{"formula": "PrAlH6", "sg": "R-3m", "xc": "r²SCAN", "volume [Å³ per atom]": 9.4}
{"formula": "KLaSiS4", "sg": "P2_1/m, monoclinic", "xc": "r2SCAN+rVV10", "volume [Å³ per atom]": 25.3}
{"formula": "C15 TaV2", "sg": "Fd-3m", "xc": "r²SCAN", "volume [Å³ per atom]": 14.9, "expt.": "volume = 15.29 Å³/atom (diffraction)"}
{"formula": "Hg3CdSe4", "sg": "Pmn21", "xc": "r2SCAN+rVV10", "volume [Å³ per atom]": 28.9}
{"formula": "LaScGeO5", "sg": "C2/c", "xc": "r²SCAN", "volume [Å³ per atom]": 13.5}
{"formula": "Sr2Ti7O16", "sg": "R-3, rhombohedral", "xc": "r²SCAN", "volume [Å³ per atom]": 10.7}
{"formula": "BaSrMgAsP", "sg": "Cmc2_1, orthorhombic", "xc": "r2SCAN+rVV10", "volume [Å³ per atom]": 29.3}
{"formula": "Mn2Si(P2O7)2", "sg": "C2/c, monoclinic", "xc": "r2SCAN+U", "volume [Å³ per atom]": 12.5, "expt.": "volume = 12.35 Å³/atom (diffraction)"}
{"formula": "Ti7Sn3O20", "sg": "Cmmm", "xc": "r²SCAN", "volume [Å³ per atom]": 10.9}
{"formula": "Bi3ScO6", "sg": "R-3", "xc": "r²SCAN", "volume [Å³ per atom]": 16.1}
{"formula": "Na2Mg2FeH8", "sg": "Pbam", "xc": "r²SCAN", "volume [Å³ per atom]": 9.7}
{"formula": "Cs2NaVO4", "sg": "P2_1/m, monoclinic", "xc": "r²SCAN", "volume [Å³ per atom]": 19.4, "expt.": "volume = 20.14 Å³/atom (diffraction)"}
{"formula": "X2-Sc2SiO5", "xc": "r²SCAN", "volume [Å³ per atom]": 11.7}
{"formula": "Gd3(SeO3)4F", "sg": "P63mc", "xc": "r²SCAN", "volume [Å³ per atom]": 16.4}
{"formula": "BaBeF4", "sg": "Pnma, orthorhombic", "xc": "r²SCAN", "volume [Å³ per atom]": 13.7, "expt.": "volume = 13.59 Å³/atom (diffraction)"}
{"formula": "SrLu2O4", "sg": "Fd-3m, cubic", "xc": "r²SCAN", "volume [Å³ per atom]": 15.8}
{"formula": "CsMgBr3", "sg": "P6_3/mmc, hexagonal", "xc": "r2SCAN+rVV10", "volume [Å³ per atom]": 31.8}
{"formula": "ordered CdSe0.5S0.5", "sg": "I-42d, tetragonal", "xc": "r2SCAN+rVV10", "volume [Å³ per atom]": 26.6}
{"formula": "ordered ScSe0.2S0.8", "sg": "R-3m, rhombohedral", "xc": "r²SCAN", "volume [Å³ per atom]": 18.2}
{"formula": "PbAl2O4", "sg": "Ama2, orthorhombic", "xc": "r²SCAN", "volume [Å³ per atom]": 14.2, "expt.": "volume = 14.14 Å³/atom (diffraction)"}
{"formula": "Na2NiGaF7", "sg": "Imma", "xc": "r2SCAN+U", "volume [Å³ per atom]": 12.2}
{"formula": "Li2CuW2O8", "sg": "P-1, triclinic", "xc": "r²SCAN", "volume [Å³ per atom]": 10.7, "expt.": "volume = 10.64 Å³/atom (diffraction)"}
{"formula": "davanite (K2TiSi6O15)", "xc": "r²SCAN", "volume [Å³ per atom]": 13.3, "expt.": "volume = 13.22 Å³/atom (diffraction)"}
{"formula": "Sr2MnAs2", "sg": "Ibam", "xc": "r2SCAN+rVV10", "volume [Å³ per atom]": 26.9}